Compound, Space group, Functional, Remark, Result, experiment
AgCu2Sn2, P-6m2, MS2, -, computed band gap 0.00 eV, -
YAlO3, P2_1/m, LDA, -, Voigt–Reuss–Hill shear modulus 61.14 GPa; Young's modulus (Voigt–Reuss–Hill average) 161.7 GPa; polycrystalline Poisson's ratio ν (Hill average) 0.322; longitudinal sound velocity v_l (polycrystalline) 7.454 km s⁻¹; shear sound speed (polycrystalline) 3.817 km s⁻¹, "YAlO3 (perovskite structure, Pnma): longitudinal speed of sound 8.12 km/s (polycrystal), transverse speed of sound 4.57 km/s (polycrystal)"
Be2CdZn2S5, R3m, PET-OMAD-S (machine-learned potential), -, mean atomic volume 18.1 Å^3/atom, -
TiHfGaAl, Pmmm, HISS, without LO-TO splitting, ω_max(Γ) 322 cm^-1, -
TaPd3, Fmmm, r²SCAN, -, mean atomic volume 15.2 Å^3/atom, TaPd3 (I4/mmm): volume 15.01 Å³/atom (diffraction)
InAl4NAs4, R3m, HSE, -, computed band gap 0.00 eV, -
Rb2Cu2SSe, Amm2, MACE-MPA-0+D3(BJ) (machine-learned potential), without LO-TO splitting, ω_max(Γ) 402 cm^-1, -
Mg6SeO5, P31m, GGA-PBEsol, -, "κ_l,avg (300 K) 12.73 W/mK; basal-plane (⊥ c) lattice thermal conductivity at T = 300 K 11.65 W/mK; lattice thermal conductivity κ_L along c at 300 K 14.89 W/mK; mean κ_lat of the monoisotopic crystal at T = 300 K 13.28 W/mK", -